Compound	Symmetry	Case	Theory	Remark	Result	measured
Pd2Ni2AuIn5	Pm	+2% biaxial strain in the (001) plane	DFT-PBE	doubtful	D(E) averaged from about 0.2 eV below to about 0.2 eV above EF 0.415 states/eV per atom	-
Ta3NbCo8	R3m	-	DFT-PBEsol	-	D(E) averaged from about 0.4 eV below to about 0.4 eV above EF 1.489 states/eV per atom; spin polarization around the Fermi energy -7.51 %; max. atomic spin moment ms 0.246 μ_B	-
aluminum nitride	No. 216	+1% uniaxial strain parallel to [001]	PBE0+D4	-	calculated direct band gap 6.015 eV	AlN (F-43m): smallest direct gap 5.93 eV (film, spectroscopic ellipsometry)
InAlN2	P3m1	+1.5% uniaxial strain along [0001]	DFT-PBE	-	a-axis length 3.329 angstrom; c 16.69 angstrom; density ρ 5.281 g/cm^3; average distance from each atom to its closest neighbor 1.990 angstrom; min. Al–1NN distance 1.894 angstrom; longest Al–X distance (X = first-shell neighbor) 2.007 angstrom	-
NaCl-type lanthanum arsenide	-	ε = +1.5% along [110], all other strain components zero	MACE-MPA-0 (machine-learned potential)	without LO-TO splitting	ω_max(Γ) 121 cm⁻¹	-
H2SnMoO6	R-3	-	HSE06@PBE	-	calculated direct band gap 3.591 eV	-
Fe-W-Sn compound FeWSn2	No. 4	-	DFT-PBEsol	-	cell volume per atom 18 Å³ per atom	-
tantalum chromium carbide (Ta4CrC5)	No. 166	(10-10) plane strained biaxially by -1.5%, remaining dimensions unchanged	DFT-PBEsol	-	magnetic moment 0.2 Bohr magnetons per atom	-